Calculations on cubic WS<sub>3</sub> (Pm-3m, #221) with PET-MAD-S 1.6 (machine-learned potential) yield an average volume per atom of 25.3 Å³ per atom.
With GGA-PBEsol, we obtain for alpha-NaOH (Cmcm) an average volume per atom of 10.5 Å³ per atom. Measurements on NaOH (P21/m) find a volume of 10.98 Å³/atom (diffraction).
With PET-MAD-S 1.6 (machine-learned potential), we obtain for δ3-MoN an average volume per atom of 10.1 Å³ per atom. When it is measured, the volume is 10.01 Å³/atom (diffraction).
With PET-MAD-S 1.6 (machine-learned potential), we obtain for CoPd3GeSi3 (Pm) (at 4 GPa) an average volume per atom of 13.9 Å³ per atom.
Calculations on orthorhombic Hf<sub>3</sub>ZrO<sub>8</sub> (Amm2, #38) (under uniaxial strain of +2% in the [001] direction) with MACE-MPA-0 (machine-learned potential) yield an average volume per atom of 11.6 Å³ per atom.
Calculations on Th3Ge2 (P4/mbm) (-0.75% biaxial strain in the (001) plane) with GGA-PBEsol yield an average volume per atom of 25.4 Å³ per atom. Experimentally, unstrained Th3Ge2 (P4/mbm) has a volume of 26.51 Å³/atom (diffraction).
With LDA, we obtain for rhombohedral Ge<sub>2</sub>BiSbTe<sub>5</sub> (R3m, #160) (ε<sub>biax</sub> = +0.8% in the (0001) plane) an average volume per atom of 30.0 Å³ per atom.
Calculations on tetragonal Au<sub>2</sub>In<sub>2</sub>SnSb (P-4m2, #115) with MACE-MPA-0 (machine-learned potential) yield an average volume per atom of 25.8 Å³ per atom.